post-aragonite BaCO$_3$ by r2SCAN+rVV10 -> volume 13.0 Å³/atom; vs experiment: BaCO3 (Pnma): volume 15.23 Å³/atom (298 K, diffraction)
rhombohedral RbSb(BO$_3$)$_2$ (R$\bar{3}$m, rhombohedral) by r²SCAN -> calculated band gap 2.88 eV